DFT results

r2SCAN+rVV10 run on hafnium selenide (Hf2Se3) [Cc, No. 9] finished: shear modulus G = 49 GPa, tensile modulus = 122 GPa
r2SCAN run on delta-Ni2Si finished: average volume per atom = 11 A^3/atom [experiment: volume 10.87 Å³/atom (diffraction)]